We ran PET-MAD-S 1.6 (machine-learned potential) on SnGe7Pb4 (P3m1) and found that its atomic volume is 30.1 Å³/atom.

When CdMnSSe (P3m1) (ferromagnetic) is calculated with DFT (PBE), the C33 is 82.47 GPa and the C44 is 13.28 GPa.

When ZrTaSi (Ima2) is calculated with MACE-MPA-0 (machine-learned potential), the Hill-averaged shear modulus G_H is 87.53 GPa, the E_VRH is 222.3 GPa, the Poisson's ratio (Hill) is 0.270, the longitudinal wave speed c_L in a polycrystal is 5.446 km/s, the aggregate shear-wave velocity V_S is 3.057 km/s and the elastic Debye temperature θ_D is 388.3 K.

When spinel tricobalt tetrasulfide (+2.25% (001) biaxial strain) is calculated with DFT (PBE), the D(E) averaged from about 0.4 eV below to about 0.4 eV above E_F is 0.628 states/eV per atom.

When TeMoO₆ (I4/m) is calculated with SevenNet-l3i5 (machine-learned potential), the atomic volume is 13.4 Å³/atom.

We ran r2SCAN meta-GGA on Ti₂ZrVSi₄ (Pmmm) and found that its ρ_calc is 4.875 g/cc, its mean NN distance is 2.581 Å, its lattice parameter a is 3.609 Å, its b lattice parameter is 4.356 Å, its unit-cell edge length c is 7.588 Å and its mean distance d_avg of the 12 nearest atoms from the Zr site is 2.828 Å.

When CdNi2F8 (I422) is calculated with r2SCAN meta-GGA, the largest on-site spin moment is 1.000 Bohr magnetons.

When cesium germanium triiodide (Pm3̄m) (lattice fixed to that of CsSnI₃) is calculated with DFT (PBEsol), the bulk modulus B is 10 GPa.

When SnHfGe₂ (R3m) is calculated with vdW-DF2 (remark: without LO-TO splitting), the maximum zone-center phonon frequency (no LO-TO splitting) is 195 cm^-1.

When ordered NbAs₀.₅P₀.₅ (Imm2) (uniaxially strained by +1% along [100]) is calculated with DFT (PBE), the E(ε) − E(0) is 1.162 meV atom⁻¹ and the uniaxial stress (+ tensile, − compressive) is 2.154 GPa.

When a 2D slab of SnPt₂SSe₅ (uniaxial strain of +1% in the sheet plane, transverse to the shortest primitive vector, no Poisson relaxation) is calculated with DFT (PBE), the mean NN distance is 2.517 Å, the geometric thickness (center to center of the outermost atoms) is 3.011 Å, the shortest center-to-vertex distance in the S coordination polyhedron is 2.416 Å and the d_max from S to its first coordination shell is 2.449 Å.

We ran GW (G0W0 from PBE) on ordered In₀.₅Al₀.₅P (P3m1) (-1% (112̄0) biaxial strain) and found that its calculated energy band gap is 2.03 eV. As measured, In0.5Al0.5P (zincblende random alloy, F-43m) has a smallest direct gap of 2.6 eV (film, low-temperature optical absorption).

When LiTiTe₂ (P3̄m1) is calculated with DFT (PBEsol) (remark: doubtful), the unscreened plasma energy averaged over polarisation directions is 2.947 eV, the ħω_p,c is 1.695 eV and the product of resistivity and electron mean free path along the c direction is 56.65 10⁻¹⁶ Ω m².

When CoPtCuNi (P4mm) is calculated with DFT (PBE), the heat of formation is 0.01 eV per atom.

We ran HSE06@PBE on α-quartz SiO2 (P3221) and found that its calculated direct gap E_g,dir is 7.834 eV. When SiO2 (P42/mnm) is measured, the optical gap is 8.75 eV (single crystal, 290 K, optical absorption threshold).

We ran GW (G0W0 from PBEsol) on ScAlN2 (P-6m2) and found that its calculated direct gap E_g,dir is 2.716 eV.

When ordered Ga₀.₅Al₀.₅P (P4̄m2) (+1% (001) biaxial strain) is calculated with DFT (PBE), the lattice parameter a is 3.934 Å, the unit-cell edge length c is 5.449 Å, the ρ_calc is 3.123 g/cc, the mean NN distance is 2.390 Å, the shortest center-to-vertex distance in the P coordination polyhedron is 2.388 Å and the d_max from P to its first coordination shell is 2.398 Å.

We ran PBEsol0 on ScMg₂TaO₆ (Fm3̄m) and found that its calculated direct gap E_g,dir is 3.049 eV.

When rock-salt chromium mononitride is calculated with DFT (PBE) (remark: not the ground state), the D(E) averaged from about 0.2 eV below to about 0.2 eV above E_F is 1.154 states/eV per atom, the avg. Fermi velocity v_F is 2.132 10⁵ m/s, the spin polarization P close to the Fermi level is 72.14 %, the Hill-averaged shear modulus G_H is 101.9 GPa, the E_VRH is 261.0 GPa and the C11 is 366.8 GPa. As measured, it has a Young's modulus of 400 GPa (B1-NaCl). As measured, CrN (Fm-3m) has a C11 of 540 GPa (film, X-ray diffraction strain analysis of a polycrystalline coating).

We ran PBE+U on Cu₂CoNiO₄ (C2/c) and found that its largest on-site spin moment is 2.610 Bohr magnetons.

We ran r2SCAN meta-GGA on TiMoN₂ (P6̄m2) (lattice fixed to that of ZrMoN₂) and found that its mean NN distance is 2.102 Å and its mean distance d_avg of the 5 nearest atoms from the Ti site is 2.156 Å.

When Mn3Co3Pt2 (P4mm) (-2% biaxial strain in the (001) plane) is calculated with r2SCAN meta-GGA (remark: not the ground state), the magnetization M is 2.26 Bohr magnetons per atom.

When ordered W₀.₅Mo₀.₅S₂ (P6̄m2) (6 GPa) is calculated with GW (G0W0 from PBE), the calculated energy band gap is 0.89 eV. In the lab, W0.5Mo0.5S2 (alloy, P63/mmc) at ambient pressure shows a band gap of 1.4 eV (photoluminescence at ambient conditions).

We ran r²SCAN+rVV10 on ordered CdSe₀.₅Te₀.₅ (R3̄m) and found that its atomic volume is 25.2 Å³/atom.